Computed values

Cu3LaPt2 (space group P6/mmm) was studied in PET-OMat-S (machine-learned potential), where its V/N equals 17.2 Å³/atom.
Within PET-MAD-S 1.6+D3(BJ) (machine-learned potential), ordered In0.5Ga0.5N (space group Pmc21) is found to have a V/N of 13.2 Å³/atom.
In experiments on CdTe (F-43m), the volume is 34.01 Å³/atom (diffraction). Within WC, rock-salt cadmium telluride is found to have a V/N of 26.6 Å³/atom.
In the lab, AlAs (F-43m) shows a volume of 22.67 Å³/atom (diffraction). wurtzite aluminum arsenide was studied in DFT (PBE), where its V/N equals 23.6 Å³/atom.
Measurements on SiC (F-43m) at ambient pressure find a volume of 10.35 Å³/atom (diffraction). 3C-silicon carbide (under 10 GPa pressure) was studied in CHGNet 0.3.0 (machine-learned potential), where its V/N equals 10.0 Å³/atom.
Within PET-MAD-S 1.6 (machine-learned potential), Zr4C3Si (space group P63/mmc) is found to have a V/N of 14.8 Å³/atom.
lanthanum trihydride (space group Fm-3m) (ε_[110] = -1%, uniaxial) was studied in DFT (PBE), where its V/N equals 10.8 Å³/atom.
Within DFT (PBEsol), Cu3Ni3Sn2 (space group Pm) is found to have a V/N of 13.0 Å³/atom.
Co3Ge2RuSi2 (space group Cm) (-1% equibiaxial strain in (001)) was studied in MACE-MPA-0 (machine-learned potential), where its V/N equals 13.1 Å³/atom.
Within PET-OMat-S (machine-learned potential), PbCdTe2 (space group R-3m) (-0.5% biaxial strain in the (0001) plane) is found to have a V/N of 31.9 Å³/atom.
FeRu (space group P4/mmm) was studied in PBE+D2 (remark: doubtful), where its V/N equals 11.7 Å³/atom.
AlAsGaN (space group P3m1) (-1% equibiaxial strain in (0001)) was studied in SevenNet-0 (machine-learned potential), where its V/N equals 17.0 Å³/atom.
AlAs2In5P4 (space group Cm) (+1% equibiaxial strain in (001)) was studied in PET-MAD-S 1.6 (machine-learned potential), where its V/N equals 26.0 Å³/atom.
LaIrPb3 (space group I4mm) was studied in DFT-LDA, where its V/N equals 26.3 Å³/atom.
Within DFT (PBE), CoGe4Zn (space group I4/mcm) is found to have a V/N of 16.3 Å³/atom.
In the lab, unstrained CuGaS4Zn2 (I-42m) shows a volume of 19.03 Å³/atom (299 K, diffraction). Within r2SCAN meta-GGA, CuGaS4Zn2 (space group I-42m) (ε_[001] = +1%, uniaxial) is found to have a V/N of 19.1 Å³/atom.
ordered Zr0.25Ti0.75O2 (space group P2/m) (-3% equibiaxial strain in (100)) was studied in GFN1-xTB (tight binding), where its V/N equals 9.6 Å³/atom.
Within SevenNet-l3i5 (machine-learned potential), GePd4Pt2Si2 (space group Amm2) (ε_[001] = +0.8%, uniaxial) is found to have a V/N of 15.1 Å³/atom.
Within DFT (PBE), ScNb2VB4 (space group Pm) is found to have a V/N of 11.2 Å³/atom.
Within DFT (PBEsol), double perovskite BiCl6Cs2K is found to have a V/N of 35.5 Å³/atom.
Experiment gives Te (P3121) a volume of 33.99 Å³/atom (diffraction). Te (space group C2/m) was studied in rev-vdW-DF2, where its V/N equals 32.2 Å³/atom.
Measurements on unstrained GaAs (F-43m) find a volume of 22.59 Å³/atom (diffraction). zinc-blende gallium arsenide (space group F-43m) (ε_[001] = -2%, uniaxial) was studied in DFT (PBE), where its V/N equals 23.8 Å³/atom.
Within MACE-MPA-0 (machine-learned potential), Co2Fe3Ni7 (space group Amm2) (ε_[001] = -1%, uniaxial) is found to have a V/N of 11.1 Å³/atom.
In the lab, Ge (Fd-3m) shows a volume of 22.64 Å³/atom (298 K, diffraction). hexagonal-diamond germanium (starting from the lonsdaleite prototype) was studied in r2SCAN meta-GGA, where its V/N equals 22.9 Å³/atom.
ordered In0.6Ga0.4P (space group I-4m2) (ε_[100] = -2.4%, uniaxial) was studied in DFT (PBE), where its V/N equals 23.8 Å³/atom.
Within DFT (PBEsol), NaAgI2O6 (space group Pc) is found to have a V/N of 16.5 Å³/atom.
Measurements on Cs2PtI6 (Fm-3m) find a volume of 38.59 Å³/atom (diffraction). Within DFT (PBEsol), Cs2PtI6 (space group Fm-3m) is found to have a V/N of 39.9 Å³/atom.
Within DFT (PBEsol), chalcopyrite MgSiN2 (space group I-42d) is found to have a V/N of 10.6 Å³/atom.
Within DFT (PBE), ordered Zr0.5Ti0.5Si (space group Pmmm) (under 9 GPa pressure) is found to have a V/N of 15.3 Å³/atom.
Within PET-OMAD-S (machine-learned potential), La4LuSc3Si4 (space group C2/m) (ε_[001] = -0.5%, uniaxial) is found to have a V/N of 24.6 Å³/atom.
Experiment gives CaRuO3 (Pnma) a volume of 11.29 Å³/atom (diffraction). Within CHGNet 0.3.0 (machine-learned potential), cubic calcium ruthenium trioxide (space group Pm-3m) is found to have a V/N of 12.2 Å³/atom.
Within PET-OMat-S (machine-learned potential), IrMnPb2Y2 (space group P-4m2) is found to have a V/N of 23.8 Å³/atom.